K2Mo2O5(C2O4)2·2H2O (P21/c): calculated and measured properties

### Volume
| source | value | notes |
|---|---|---|
| expt. | 12.91 Å³/atom | 150 K, diffraction |
| r2SCAN+U+rVV10 | 12.48 Å³/atom | calculated |